First-principles data

Task: estimate the rSCAN result for GaBAs2 (P-6m2).
Answer: calculated bandgap energy 0.27 eV

Q: What does r²SCAN+D3(BJ) give for hexagonal F5 P1 (#194)?
A: The calculated bandgap energy is 8.46 eV.

Task: estimate the DFT (PBE) result for trigonal Ca1 Cd2 O6 Zn3 (#156).
Answer: calculated bandgap energy 0.47 eV

Q: What does DFT (PBE) give for rhombohedral As1 Br1 Mo1 (#160) (at 2 GPa)?
A: The calculated bandgap energy is 0.34 eV.

Q: What does DFT (PBE) give for a sheet of PbSnO2 (+2% biaxial strain in its plane)?
A: The calculated bandgap energy is 2.20 eV.

Q: What does HSE06 hybrid DFT give for rutile-type SiO2?
A: The calculated bandgap energy is 6.89 eV.
When it is measured, the optical gap is 8.75 eV (single crystal, 290 K, optical absorption threshold).

Task: estimate the revPBE+SOC result for B2 CoGa (#221) (+0.8% uniaxial strain along [111]).
Answer: calculated bandgap energy 0.00 eV

Q: What does PBEsol0 give for NaNbS3 (R3c)?
A: The calculated bandgap energy is 1.99 eV.

Task: estimate the r²SCAN+rVV10 result for orthorhombic Au1 Cu1 Pd1 Sn1 (#25) (-2.4% biaxial strain in the (100) plane).
Answer: calculated bandgap energy 0.00 eV

Q: What does mBJ give for orthorhombic Ge1 Hf2 O8 Sn1 (#65)?
A: The calculated bandgap energy is 3.71 eV.

Q: What does HSE03 give for orthorhombic Bi1 Nb1 O4 (#65) (at 8 GPa)?
A: The calculated bandgap energy is 1.96 eV.
In the lab, Bi1 Nb1 O4 (phase not stated) at ambient pressure shows a band gap of 2.6 eV.

Task: estimate the LAK result for Sr2Mn2O5 (P4/mmm) (spins ferromagnetic).
Answer: calculated bandgap energy 0.00 eV

Task: estimate the GW (G₀W₀@PBE) result for rhombohedral As1 Li1 O2 (#166).
Answer: calculated bandgap energy 1.68 eV

Q: What does HSE06 hybrid DFT give for tetragonal Hf1 Se1 Si1 (#129) (-2% biaxial strain in the (001) plane)?
A: The calculated bandgap energy is 0.00 eV.

Task: estimate the DFT-LDA result for monoclinic Ir1 Si4 Ti3 (#6) (-2.25% uniaxial strain along [100], other dimensions held).
Answer: calculated bandgap energy 0.00 eV

Task: estimate the PBE+D3(BJ) result for trigonal Hg4 S3 Se1 (#156).
Answer: calculated bandgap energy 0.00 eV